Simulation summary

r²SCAN predicts that CoNi3Al3Si in P1 has a magnetic moment per atom of 0.00 μB per atom.
evGW0 from r2SCAN predicts that RbBa2Nb3O10 in P4/mmm has a lowest direct quasiparticle bandgap at the evGW₀ level of 3.79 eV.
r2SCAN+U+rVV10 predicts that Tl2CuFeCl6 in Fm-3m, no. 225 has an E_form of -1.04 eV per atom.
r²SCAN predicts that CuReO4Cl in Pmmn has a calculated smallest valence-to-conduction band separation at the same k-point of 1.14 eV.
GGA-PBE predicts that Tl2BaSiS4 in I-42m, no. 121 has a V/N of 28.0 Å3/atom.
r²SCAN predicts that CeTi2Si2C in P4/mmm, no. 123 has an energy above the lowest-energy combination of other phases of 17 meV/atom and a total DOS at the Fermi energy of 0.54 per eV per atom.
r2SCANh predicts that Ba3V2O8 (barium orthovanadate) in R-3m, no. 166 has a calculated bandgap energy of 5.15 eV. Experimentally, it has an optical gap of 4.0 eV (rhombohedral, fundamental absorption boundary, optical absorption).
r2SCAN+rVV10 gives LiNiScS3 in P6322 an E_form of -1.45 eV per atom.
r2SCAN+rVV10 gives Ba2BeBiN in P21/m, no. 11 (no spin) a bulk modulus B0 of 24 GPa.
r2SCAN+rVV10 predicts that LiCaVO4 in Cc, no. 9 has a mass density of 3.15 g/cm^3, an energy above the lowest-energy combination of other phases of 14 meV/atom and a cohesion energy of 5.78 eV per atom.
HSE gives PdAu2I2Cl2 in P-1, no. 2 a calculated bandgap energy of 1.92 eV.
r2SCAN+U predicts that AgCrF7 in Imma has an E_form of -1.97 eV per atom.
r2SCAN+rVV10 predicts that ordered HoOBr0.6Cl0.4 in P4/nmm, no. 129 has a bulk modulus B0 of 49 GPa.
GGA-PBE gives Th3Pd3Sb4 in I-43d, no. 220 a V/N of 24.5 Å3/atom.
r²SCAN predicts that GdNiPb in Pnma, no. 62 has a shear modulus μ of 36 GPa and an E-modulus of 95 GPa.
r2SCAN+D4 gives Ag3BiS3 in P-1, no. 2 a calculated bandgap energy of 1.29 eV.
r²SCAN predicts that Ba2FeSbO6 in P3m1, no. 156 has a V/N of 13.9 Å3/atom.
r²SCAN gives B3AsS6 in R3, no. 146 a magnetic moment per atom of 0.00 μB per atom.
the Hubbard-I limit (on PBEsol, with multiplets scaled to measurement) gives Ra3Pr4O9 in R3 a valency of the f-element ion within the Hubbard-I approximation of 3 and an energy cost of promoting an electron from the occupied bands into the f states within Hubbard-I of 5.5 eV.
r2SCAN+rVV10 predicts that CsOsTeO6 in P4122, no. 91 has an E_form of -1.40 eV per atom.
HSE gives RbAgSe in Cmcm, no. 63 a calculated bandgap energy of 2.59 eV.
r2SCAN+U predicts that rhombohedral chromium trichloride has an E_form of -1.42 eV per atom. Measurements on CrCl3 (hexagonal) find a formation enthalpy of -563.2 kJ/mol, or -1.459 eV/atom (298 K).
r2SCAN+rVV10 gives RbCu2TaO5 in P4/mmm, no. 123 a V/N of 13.9 Å3/atom.
r2SCAN+U gives Be2VF7 in Imma, no. 74 an E_form of -3.34 eV per atom.